Computed values

Experimentally, Ag2ZnSiS4 (Pc) has an optical gap of 3.28 eV (at an unstated temperature, by diffuse reflectance spectroscopy). Ag2ZnSiS4 (I-4) was studied in r²SCAN, where its calculated VBM–CBM gap equals 2.12 eV.

Within r2SCAN+U, BaFe2O4 (Cc) is found to have a calculated VBM–CBM gap of 2.14 eV.

Within r2SCANh, BiNbReO6 (#146) is found to have a calculated VBM–CBM gap of 1.27 eV.

Mn2WGa (#225) was studied in r²SCAN, where its calculated VBM–CBM gap equals 0.00 eV.

CsFeMoO5 (#63) was studied in HSE06, where its calculated VBM–CBM gap equals 2.75 eV.

Within r²SCAN, CaVO3F (#31) (spin polarization neglected) is found to have a calculated VBM–CBM gap of 3.06 eV.

Within HSE06, Ca2ZrS4 (#62) is found to have a calculated VBM–CBM gap of 1.55 eV.

Within HSE06, cubic HgF2 is found to have a calculated VBM–CBM gap of 2.90 eV.

Within r2SCAN+U, Cu2BeO3 (P-4m2) is found to have a calculated VBM–CBM gap of 0.68 eV.

Within HSE06, Au3AlO4 (#2) is found to have a calculated VBM–CBM gap of 0.84 eV.

Within r2SCAN+U+rVV10, LiCu5V2O8 (#111) is found to have a calculated VBM–CBM gap of 1.30 eV.

Within r²SCAN, BaGa2TiO6 (#12) is found to have a calculated VBM–CBM gap of 3.13 eV.

Within r²SCAN, LaRhB (#12) is found to have a calculated VBM–CBM gap of 0.00 eV.

Within r²SCAN, Cu2ZrGeO6 (P2/c) is found to have a calculated VBM–CBM gap of 0.49 eV.

CaMnZnP2 (#10) was studied in HSE06, where its calculated VBM–CBM gap equals 1.56 eV.

La2HfO5 (#15) (start: r²SCAN) was studied in GW (G0W0@r2SCAN), where its calculated VBM–CBM gap equals 5.74 eV.

MnCrF7 (C2) was studied in r2SCAN+U+rVV10, where its calculated VBM–CBM gap equals 1.62 eV.

PbMg2O4 (#62) was studied in r²SCAN, where its calculated VBM–CBM gap equals 1.21 eV.

As measured, GaF3 (R-3c) has a band gap of 9.8 eV. Within HSE06, GaF3 (#167) is found to have a calculated VBM–CBM gap of 7.75 eV.

Within r2SCAN+U, Ni2InAlO5 (#5) is found to have a calculated VBM–CBM gap of 1.72 eV.

Within r2SCAN+rVV10, LaVS4 (I41/acd) is found to have a calculated VBM–CBM gap of 1.65 eV.

Within PBE0, LiAlCl4 (P21/c) is found to have a calculated VBM–CBM gap of 7.82 eV.

GaS2 (#46) was studied in r2SCAN+rVV10, where its calculated VBM–CBM gap equals 1.89 eV.

Within r²SCAN, NaRuO3 (#148) is found to have a calculated VBM–CBM gap of 0.99 eV.